Computed values

[AM05] tetragonal Ag2 Al1 Cu1 (#123), external pressure of 16 GPa: atomic volume = 13.5 Å3/atom
[PBE] rhombohedral Br1 I1 In1 K1 (#160), external pressure of 1.5 GPa: atomic volume = 38.0 Å3/atom
[PBEsol] tetragonal Co1 Ni4 Si10 (#139), ε_biax = +0.5% in the (001) plane: atomic volume = 13.0 Å3/atom
[PET-MAD-S 1.6 (machine-learned potential)] trigonal Be3 Cd3 S5 Se1 (#156), +2% [0001] uniaxial strain: atomic volume = 20.2 Å3/atom
[PET-MAD-S 1.6 (machine-learned potential)] trigonal Co9 Nb1 Ta2 (#164), ε_biax = +2% in the (10-10) plane: atomic volume = 12.0 Å3/atom
[PBEsol] monoclinic Ag2 Cu1 Sn1 (#11), +0.5% [001] uniaxial strain: atomic volume = 16.8 Å3/atom
[PBE] ZnO (zinc(II) oxide): atomic volume = 12.2 Å3/atom [expt.: volume 11.90 Å³/atom (293 K, diffraction)]
[MACE-MPA-0 (machine-learned potential)] monoclinic ordered Hf0.5Ti0.5O2 (#8): atomic volume = 13.6 Å3/atom
[MACE-MPA-0 (machine-learned potential)] rhombohedral Al2 Mg1 N2 (#166): atomic volume = 11.2 Å3/atom
[PET-OMat-S (machine-learned potential)] hexagonal C2 Si1 Zr1 (#186): atomic volume = 13.6 Å3/atom
[LDA] rhombohedral K1 O3 Rb1 Sn2 (#166): atomic volume = 20.8 Å3/atom
[PET-OMat-S (machine-learned potential)] CuCo2Ni (Pmm2): atomic volume = 11.1 Å3/atom
[LDA] trigonal As1 Au1 Cl1 Sb1 (#156), external pressure of 2 GPa: atomic volume = 21.2 Å3/atom
[SevenNet-0 (machine-learned potential)] trigonal Cs5 I6 Rb1 (#164): atomic volume = 58.4 Å3/atom
[PBEsol] NiAs-type NiTe (P63/mmc), +0.5% biaxial strain in the (0001) plane: atomic volume = 17.8 Å3/atom [expt.: unstrained NiTe (P63/mmc): volume 18.15 Å³/atom (diffraction)]
[MACE-MPA-0+D3(BJ) (machine-learned potential)] tetragonal CsAuI3 (#139), ε_biax = -1.2% in the (100) plane: atomic volume = 40.8 Å3/atom [expt.: unstrained CsAuI3 (I4/mmm): volume 41.49 Å³/atom (297 K, diffraction)]
[PET-MAD-S 1.6 (machine-learned potential)] hexagonal Ag1 As1 K2 (#194): atomic volume = 28.9 Å3/atom [expt.: Ag1 As1 K2 (C2221): volume 29.86 Å³/atom (diffraction)]
[PET-MAD-S 1.6+D3(BJ) (machine-learned potential)] monoclinic Cl2 Se3 (#14): atomic volume = 26.2 Å3/atom
[PET-MAD-S 1.6 (machine-learned potential)] β-LiPb: atomic volume = 22.3 Å3/atom [expt.: volume 21.84 Å³/atom (diffraction)]
[SevenNet-l3i5 (machine-learned potential)] trigonal Cr1 Hf1 N3 Zr1 (#156) (remark: not the ground state): atomic volume = 10.8 Å3/atom
[PBEsol] tetragonal Hf1 O6 Pb2 Ti1 (#123): atomic volume = 13.0 Å3/atom
[PET-OMAD-S (machine-learned potential)] tetragonal Pd4 Se1 (#114), ε_biax = +1% in the (001) plane: atomic volume = 15.5 Å3/atom
[PET-OMat-S (machine-learned potential)] trigonal ordered Cd0.5Hg0.5Se (#156): atomic volume = 30.4 Å3/atom
[LDA] rhombohedral Se6 Ti1 Zr2 (#148): atomic volume = 22.6 Å3/atom
[r2SCAN+D3(BJ)-ATM] Mg3CdSnSiO8 (R3m): atomic volume = 11.0 Å3/atom
[PET-OMat-S (machine-learned potential)] CCTO (CCTO), ε_biax = -0.75% in the (111) plane: atomic volume = 10.3 Å3/atom [expt.: unstrained CaCu3Ti4O12 (Im-3): volume 10.01 Å³/atom (diffraction)]
[PBE] PtPdAu2 (P2/m): atomic volume = 16.6 Å3/atom
[r2SCAN] tetragonal dimolybdenum boride (#140), ε_biax = +1% in the (001) plane: atomic volume = 12.3 Å3/atom [expt.: unstrained Mo2B (I4/mcm): volume 12.15 Å³/atom (diffraction)]
[PET-OMAD-S+D3(BJ) (machine-learned potential)] W2Se3Te (P3m1), P3m1 order with 24% unlike pairs: atomic volume = 19.8 Å3/atom
[GFN1-xTB (tight binding)] InGaPAs (P3m1), at 4 GPa: atomic volume = 23.1 Å3/atom
[rev-vdW-DF2] trigonal Ge1 In1 Sb3 Te7 (#156): atomic volume = 31.3 Å3/atom
[PET-OMat-S+D3(BJ) (machine-learned potential)] δ-gallium(II) selenide: atomic volume = 24.5 Å3/atom [expt.: volume 24.41 Å³/atom (diffraction)]